r²SCAN gives B2 FeRh a V/N of 13.4 Å³ per atom. In the lab, it shows a volume of 13.41 Å³/atom (diffraction).
GGA-PBE predicts that hexagonal MoP (+2.25% shear strain between [1-100] and [11-20]) has an average distance from each atom to its closest neighbor of 2.456 angstrom, a shortest P nearest-neighbour distance of 2.456 angstrom and a maximum first-shell P–neighbour separation r_max of 2.468 angstrom.
GGA-PBEsol gives CdZnTe2 [P-4m2] (-1.2% biaxial strain in the (110) plane) an electron effective mass of 0.07 mₑ.
AM05 gives TiBiSc2O6 [No. 155] (remark: doubtful) a D(E) averaged from about 0.2 eV below to about 0.2 eV above EF of 0.400 states/eV per atom.